Calculated properties

When Ta4HfNbC2N4 [#156] (lattice parameters set to Ta4NbVC2N4 values) is calculated with PBE, the computed band-gap energy is 0.00 eV.
When Cu3MnFe2O6 [#2] is calculated with PBE+U, the E_form is -1.25 eV atom⁻¹.
When InGaAl2O6 [#146] (uniaxial strain ε = +1.2% along [0001]) is calculated with SevenNet-l3i5 (machine-learned potential), the strain energy per atom is 1.183 meV/atom and the axial stress under uniaxial loading (tensile positive) is 3.183 GPa.
We ran revPBE on YIn2N3 [#164] and found that its minimum optical phonon frequency ω_min at the Γ point (imaginary modes negative) is 91.16 cm-1.
When Cu2FeH6 [#225] is calculated with PBE, the E_form is 0.33 eV atom⁻¹.
When a 2D slab of CdTeMoO6 (uniaxial strain of -3% in the sheet plane, transverse to the shortest primitive vector) is calculated with PET-OMat-S (machine-learned potential), the strain energy per atom is 0.402 meV/atom and the 2D uniaxial stress σ (positive in tension) is -1.099 N/m.
We ran PBEsol on CrF3 [#167] (biaxially strained by +2.4% in the (0001) plane) and found that its lattice constant a is 5.053 angstrom, its cell length c is 13.00 angstrom, its crystallographic density Dx is 3.778 g/cm^3, its mean nearest-neighbour distance is 1.908 angstrom, its minimum first-shell distance around F is 1.908 angstrom and its longest center-to-vertex distance in the F coordination polyhedron is 1.908 angstrom. As measured, unstrained CrF3 (R-3c) has a = 4.986, c = 13.214 Å (time-of-flight neutron powder diffraction) and a density of 3.8 g/cm³ (288 to 298 K).
We ran r2SCAN on Ta2NbV3N6 [#174] (biaxially strained by +3% in the (0001) plane) (remark: doubtful: the average over energy may be far from the value at the Fermi level itself, and can even change the other way) and found that its N(E) within ~0.4 eV of EF is 0.217 states/eV per atom.